Simulation summary

AuCu2Zn (I4/mmm) by optB88-vdW -> cell volume per atom 14.1 Å³ per atom
Ba2CdWO6 (I4/m), at 4 GPa by DFT-LDA -> cell volume per atom 13.7 Å³ per atom
AgCu2I4 (P-42m) by r²SCAN -> cell volume per atom 32.6 Å³ per atom
CaGe (Cmcm), under biaxial strain of +3% in the (001) plane by r2SCAN-L -> cell volume per atom 25.6 Å³ per atom
Si4C3Ge (P-43m) by MS-PBEl -> cell volume per atom 12.8 Å³ per atom
MnPt3O6 (Cmmm) by HISS (remark: not the ground state) -> cell volume per atom 11.1 Å³ per atom
silicon(IV) oxide (C2), under biaxial strain of -0.8% in the (010) plane by GGA-PBEsol -> cell volume per atom 15.1 Å³ per atom [experiment: unstrained SiO2 (P3221): volume 13.03 Å³/atom (diffraction)]
PtCu3 (Pm-3m) by GGA-PBEsol -> cell volume per atom 12.3 Å³ per atom
SrLa2Se4 (Fd-3m) by GGA-PBEsol -> cell volume per atom 34.9 Å³ per atom
CuIn2PS2 (I-4m2) by GGA-PBEsol -> cell volume per atom 22.3 Å³ per atom
FrHO (Cmc21) by PET-MAD-S 1.6 (machine-learned potential) -> cell volume per atom 19.7 Å³ per atom
MgHg2ZnSe4 (R3m), +2.4% uniaxial strain along [0001] by HISS+SOC -> cell volume per atom 26.7 Å³ per atom
NiCuGa (Amm2) by HSE -> cell volume per atom 14.3 Å³ per atom
zinc telluride by r2SCAN+D3(BJ)-ATM -> cell volume per atom 28.2 Å³ per atom [experiment: volume 28.22 Å³/atom (diffraction)]
Mg2Hg2ZnTe5 (R3m) by PET-OMat-S (machine-learned potential) -> cell volume per atom 34.5 Å³ per atom
GaInS3 (Cmc21) by r2SCAN+D3(BJ) -> cell volume per atom 22.3 Å³ per atom
LaZnCu4 (F-43m) by DFT-LDA -> cell volume per atom 14.6 Å³ per atom
VTa2B2 (P4/mbm) by r2SCAN-L -> cell volume per atom 11.7 Å³ per atom
BeCu2GeS4 (I-42m) by PET-OMAD-S (machine-learned potential) -> cell volume per atom 16.8 Å³ per atom
Ti6SeO5 (P-62m), under biaxial strain of -2% in the (10-10) plane by GFN1-xTB (tight binding) -> cell volume per atom 11.3 Å³ per atom
L1₂-ordered Pt3Ag, under biaxial strain of +2.4% in the (001) plane by HSE -> cell volume per atom 15.7 Å³ per atom [experiment: unstrained Pt3Ag (Pm-3m): volume 14.83 Å³/atom (diffraction)]
Mg3Cu4S5Se2 (R3m) by r²SCAN -> cell volume per atom 20.3 Å³ per atom
BaCa2Y (P4/mmm) by r²SCAN -> cell volume per atom 44.2 Å³ per atom
BeTe (F-43m) by r²SCAN -> cell volume per atom 22.6 Å³ per atom
CaCo2Si2 (I4/mmm), ε_[110] = +1%, uniaxial by MACE-MPA-0 (machine-learned potential) -> cell volume per atom 15.1 Å³ per atom
Tl2Ga3P3S3 (Pm) by r2SCAN+SOC -> cell volume per atom 23.6 Å³ per atom
Sc2ZrPdPt2 (C2/c), under biaxial strain of -1% in the (001) plane by SevenNet-0 (machine-learned potential) -> cell volume per atom 19.2 Å³ per atom
Cs2SnCl5I (I4mm) by HSE -> cell volume per atom 36.5 Å³ per atom
In4Al2NSbAs4 (Pm) by HSEsol -> cell volume per atom 24.3 Å³ per atom
K2MgSiTe4 (I-4) by PBE0+SOC -> cell volume per atom 37.2 Å³ per atom
Hf4TiS6Se4 (P3m1) by rVV10 -> cell volume per atom 23.3 Å³ per atom
Fe3Ni3Sb2As (P-6) by SevenNet-0 (machine-learned potential) (remark: not the ground state) -> cell volume per atom 14.6 Å³ per atom